First-principles data

crystal, symmetry, method, remark, result, experiment
MoBr4, Cmc21, r2SCAN+U+rVV10, -, Mo–Br nearest-neighbor distance 2.48 Å, -
Sc5SbS4, Immm, r²SCAN, -, spectral width of the hyperbolic regime 0.00 eV; avg. Im ε_inter for λ from 800 to 2500 nm 14, -
Bi5Pt, Cm, r2SCAN+rVV10, -, formation energy from the elements 0.0 eV per atom, -
Cu2Cs3Cl5, Pnma, r2SCAN+rVV10, -, mean atomic volume 31 A^3/atom, volume = 31.67 Å³/atom (diffraction)
SmOF, Pnma, r²SCAN, 4f levels left out, energy above the convex hull 35 meV/atom; density 7.76 g/cm³, SmOF (phase not stated): density = 7.17 g/cm³
cubanite (Fe2CuS3), -, r2SCAN shifted to the HSE06 gap, -, "theoretical absorption onset energy minus bandgap 0.29 eV; photon energy hν at the 10 per micron onset of direct absorption 2.23 eV; α at 589 nm (direct transitions only) 2.2 per μm; ideal solar cell efficiency η (thickness L = 0.5 μm, direct absorption) 18.0 %", -
PdSr2As2, C2/m, r2SCAN+rVV10, -, ε2 at 3 eV excluding the intraband (Drude) term 8.8; ε2 at 5 eV excluding the intraband (Drude) term 6.0, -
Au3Pd12Cr, P4/mmm, r²SCAN, -, absolute value of the spin moment μS at the Cr site (SOC included) 3.27 μB; absolute value of the spin moment μS at the Pd site (SOC included) 0.00 μB; net spin moment with SOC 0.00 μB per formula unit, -
NpTlF5, Immm, r²SCAN, -, mean atomic volume 24 A^3/atom, -
Mn2CaSrO6, Pmc2_1, r2SCAN+U, -, magnitude of the Ca quadrupole coupling constant 1.68 MHz; highest zero-field quadrupole resonance frequency of the Ca nuclei 0.336 MHz; electric field gradient Vzz at Mn 0.106 ×10²¹ V/m²; Mn quadrupolar asymmetry parameter ηQ 0.31; magnitude of the Mn quadrupole coupling constant 0.846 MHz; highest zero-field quadrupole resonance frequency of the Mn nuclei 0.249 MHz, -
La2Pd3Ge4Si, P-4m2, r²SCAN, -, ε1 at 633 nm -1.6; dielectric loss factor ε″ at 633 nm wavelength 18, -
LaNi4Ge2, R-3m, r²SCAN, -, perceptual lightness L* 76; color coordinate a* 4; b* value 3; chroma C* 5, -
Mo4AlSe8, F-43m, r²SCAN, -, mean atomic volume 21 A^3/atom, -
C15 Cr2Hf, -, r²SCAN, -, Hf 5d projected DOS at the Fermi level (states/eV per Hf atom) 0.40; Cr 3d projected DOS at the Fermi level (states/eV per Cr atom) 0.36, -
Mn2CrNb3, P4/mmm, r²SCAN, -, volume-normalised absorption cross-section of a small spherical particle in water over 400–700 nm 7.5 μm²/μm³; volume-normalised absorption cross-section of a small spherical particle in water over 700–1350 nm 3.6 μm²/μm³, -
CuIr2Y2, Immm, r²SCAN, -, maximum ρλ over the transport axes 17.3 ×10⁻¹⁶ Ω m², -